Calculated properties

HRhS<sub>2</sub> in Pmn2<sub>1</sub>, -2% biaxial strain in the (010) plane by HSE06+D3 => calculated min. direct gap 1.820 eV, elastic strain energy 7.807 meV atom⁻¹, mean in-plane normal stress in the tension-positive convention -4.178 GPa
Cs<sub>2</sub>SrCdCl<sub>6</sub> in Fm-3m, +1.6% biaxial strain in the (110) plane by mBEEF => calculated min. direct gap 4.849 eV
Sr<sub>3</sub>PbSe<sub>4</sub> in P4/mmm by WC => calculated min. direct gap 1.238 eV
AgCuZnSiSe<sub>4</sub> in I-4, +1% biaxial strain in the (100) plane, other dimensions held by HSE => calculated min. direct gap 1.380 eV, elastic strain energy 1.855 meV atom⁻¹, mean in-plane normal stress in the tension-positive convention 1.253 GPa
GaGeIO<sub>6</sub> in P312 by GW (G0W0@r2SCAN) => calculated min. direct gap 2.983 eV
Ag<sub>2</sub>SnSeTe<sub>2</sub> in Cmc2<sub>1</sub> by HISS => calculated min. direct gap 0.977 eV
Al<sub>6</sub>PAs<sub>5</sub> in C222, -1.5% biaxial strain in the (001) plane by OFR2 => calculated min. direct gap 1.594 eV
ZrPdSn in F-43m, -1% biaxial strain in the (111) plane by SCAN0 => calculated min. direct gap 2.372 eV, elastic strain energy 3.470 meV atom⁻¹, mean in-plane normal stress in the tension-positive convention -2.732 GPa
beta-silicon nitride, -0.75% uniaxial strain along [11-20] by r2SCANh => calculated min. direct gap 5.982 eV [experimental value: unstrained Si3N4 (Fd-3m): band gap = 5.05 eV]
Cd3ZnTe4 in R3m by r2SCAN+D4 => calculated min. direct gap 1.149 eV
Al2S3 in Imm2, on the lattice of Al2Se3 by DFT-LDA => calculated min. direct gap 1.962 eV [experimental value: unstrained Al2S3 (P61): band gap = 4.1 eV]
Sn<sub>2</sub>PbSi<sub>5</sub> in P-42m, -2.25% uniaxial strain along [001] by HSE => calculated min. direct gap 0.334 eV, elastic strain energy 3.429 meV atom⁻¹, uniaxial normal stress (compression negative) -1.856 GPa
hafnium disulfide in R-3m, at 0.5 GPa by evGW0@PBEsol => calculated min. direct gap 3.236 eV
ordered Zr<sub>0.5</sub>Ti<sub>0.5</sub>O<sub>2</sub> in C2 by MS-PBEl => calculated min. direct gap 3.023 eV [experimental value: Zr0.5Ti0.5O2 (alloy, Pbcn): band gap = 3.65 eV (diffuse reflectance at room temperature)]
cadmium diarsenide in I4<sub>1</sub>22, -3% biaxial strain in the (001) plane by PBE0 => calculated min. direct gap 1.949 eV
ordered Ga<sub>0.5</sub>Al<sub>0.5</sub>Se<sub>0.5</sub>S<sub>0.5</sub> in P3m1, -1% biaxial strain in the (0001) plane by HSE06+D3(BJ) => calculated min. direct gap 2.996 eV